First-principles data

When MnSbSe2I in C2/m is calculated with DFT-PBE, the largest spin moment on one atom is 4.316 μB.

When SnZnO2 (tin zinc oxide) in P4/nmm is calculated with SCAN (remark: doubtful: it includes the strain energy of another functional's geometry), the formation energy is -1.31 eV/atom.

Experiment gives Si0.7Ge0.3 (alloy, amorphous) an optical gap of 1.5 eV (film, hydrogenated (a-SiGe:H), Tauc plot). We ran DFT-PBEsol on Ge3Si7 in Imm2 (P = 2 GPa) and found that its computed band gap is 0.29 eV.

We ran DFT-r2SCAN on InGaAl2Sb4 (indium gallium aluminum antimonide) in P-4m2 and found that its hole mass (harmonic mean over directions) is 0.128 m_e, its shear modulus (Hill average) is 29.92 GPa, its Young's modulus (Hill average) is 75.32 GPa, its elastic constant C11 is 97.61 GPa and its elastic constant C12 is 20.53 GPa.

We ran AM05 on Ta2WMoSe8 (tantalum tungsten molybdenum selenide) in Pmm2 (+3.6% equibiaxial strain in (010)) (remark: doubtful) and found that its density of states within about 0.4 eV of the Fermi level is 0.462 states/eV per atom.

When Rb2RuF6 (rubidium ruthenium fluoride) in P-3m1 is calculated with vdW-DF-C09, the magnetic moment is 0.22 μB/atom.

When Ti3Ag (P4/mmm) is measured, the volume is 17.31 Å³/atom (diffraction). We ran WC on intermetallic Ti3Ag in Pm-3n and found that its volume is 16.4 Å³/atom.

We ran DFT-PBE on KBiNb2O6 (potassium bismuth niobium oxide) in P4/mmm and found that its formation energy is -2.09 eV/atom.

We ran DFT-r2SCAN on MgZnGe2O6 in Cm (at the lattice parameters of MgZnSi2O6) and found that its computed band gap is 2.56 eV.

When Ge5Si in P3m1 (-2% equibiaxial strain in (0001)) is calculated with GFN1-xTB (tight binding), the lowest optical phonon at the zone centre (negative if imaginary) is 46.39 cm⁻¹.

We ran PET-MAD-S 1.6 (machine-learned potential) on YAg2InH8 (yttrium silver indium hydride) in I-4 and found that its formation energy is 0.08 eV/atom.

We ran GW (G0W0 from PBEsol) on HfZrO4 (hafnium zirconium oxide) in Pmmn and found that its computed band gap is 5.96 eV.

When W4Se5S3 in Cm (-3.6% equibiaxial strain in (100)) is calculated with PBE+D3(BJ), the longest distance from W to its first shell of neighbours is 2.522 Å and the strain normal to the (100) plane is 1.383 %.

When Fe2SSe in P2_1/m (ε_[100] = -2%, uniaxial) is calculated with DFT-PBE, the lattice constant a is 5.921 Å, the lattice constant b is 3.297 Å, the lattice constant c is 6.648 Å, the density is 6.051 g/cm³, the mean distance to the nearest neighbour is 2.333 Å and the shortest distance from Fe to its first shell of neighbours is 2.263 Å.

When MgZnSi2O6 in R3 is calculated with DFT-PBEsol, the density is 4.501 g/cm³, the mean distance to the nearest neighbour is 1.817 Å, the lattice constant a is 4.750 Å, the lattice constant c is 13.70 Å and the mean distance from the Si site to its 6 nearest neighbours is 1.799 Å.

When HfTiNbN3 (hafnium titanium niobium nitride) in I4mm is calculated with rev-vdW-DF2, the computed band gap is 0.00 eV.

We ran DFT-PBE on intermetallic NiAgIn in P6_3/mmc and found that its density of states within about 0.2 eV of the Fermi level is 0.533 states/eV per atom.

When intermetallic Zn5Ga in P-6m2 (ε_[1-100] = -3%, uniaxial) is calculated with PET-MAD-S 1.6 (machine-learned potential), the energy relative to the unstrained cell is 2.576 meV/atom and the uniaxial stress, positive in tension is -2.046 GPa.

When Hf3ZrO8 (hafnium zirconium oxide) in I-42m is calculated with PBEsol+U, the computed band gap is 4.47 eV.

When LaTiNO2 in I2_12_12_1 is calculated with CHGNet 0.3.0 (machine-learned potential), the energy relative to the Imma structure is -23.19 meV/atom.

We ran RPBE on a sheet of GeBiSbTe4 (+1.2% biaxial strain in its plane) and found that its computed smallest direct gap is 0.466 eV.

We ran DFT-r2SCAN on NaLiGa2Se4 (sodium lithium gallium selenide) in C222_1 and found that its computed smallest direct gap is 2.428 eV.

When GdLaPd4 in F-43m (+1% biaxial strain in the (001) plane) is calculated with DFT-PBEsol, the density is 10.53 g/cm³, the mean distance to the nearest neighbour is 2.851 Å, the shortest distance from La to its first shell of neighbours is 3.156 Å, the longest distance from La to its first shell of neighbours is 3.331 Å and the strain normal to the (001) plane is -1.291 %.

We ran DFT-PBEsol on intermetallic MoAg in Cmmm and found that its lowest optical phonon at the zone centre (negative if imaginary) is 84.22 cm⁻¹.

Measurements on PtSb2 (Pa-3) find a volume of 22.28 Å³/atom (diffraction). We ran SevenNet-l3i5 (machine-learned potential) on PtSb2 (platinum antimonide) in P-3m1 and found that its volume is 25.7 Å³/atom.

When LiCuO (lithium copper oxide) in C2/c (P = 2.5 GPa) is calculated with PBEsol+D3(BJ), the computed smallest direct gap is 0.190 eV.

When NiSi2 in I4/mcm (+1.6% biaxial strain in the (001) plane) is calculated with GFN1-xTB (tight binding), the energy relative to the unstrained cell is 2.436 meV/atom and the mean in-plane stress, positive in tension is 1.753 GPa.

We ran HSE06@PBE on CsO in Immm (on the lattice of RbO) and found that its computed band gap is 3.56 eV.

We ran PBE+D3(BJ) on TaW2MoS8 (tantalum tungsten molybdenum sulfide) in Pmm2 (ε_[100] = +1.6%, uniaxial) and found that its longest distance from W to its first shell of neighbours is 2.421 Å and its mean transverse strain is -0.265 %.

When intermetallic CoAg in P4/nmm is calculated with WC, the magnetic moment is 0.86 μB/atom.

When Ta2TiVC4 in Pmmm is calculated with DFT-PBEsol, the lattice constant a is 3.075 Å, the lattice constant b is 4.344 Å, the lattice constant c is 6.154 Å, the density is 10.28 g/cm³, the mean distance to the nearest neighbour is 2.165 Å and the shortest distance from C to its first shell of neighbours is 2.162 Å.

We ran PET-OMat-S (machine-learned potential) on intermetallic TiWIr3Ni3 in Pmm2 and found that its bulk modulus is 255 GPa.